* TaO₂ (tantalum(IV) oxide) in Pa3̄, #205: r2SCAN volume 10.7 Å³ per atom [experiment: TaO2 (I41/a): volume = 11.31 Å³/atom (diffraction)]
* Ga₅Al₂P₂As₅ in R3m, #160: LDA computed smallest direct gap 0.854 eV
* Sc₄RuZnGa₂ in R3̄m, #166: PET-OMAD-S (machine-learned potential) energy of formation -0.59 eV per atom
* 10H-carborundum in P3m1, #156, under uniaxial strain of -1% in the [0001] direction: PBEsol computed band gap 1.87 eV [experiment: unstrained SiC (phase not stated): band gap = 3.1 eV (polytype with 50% hexagonality)]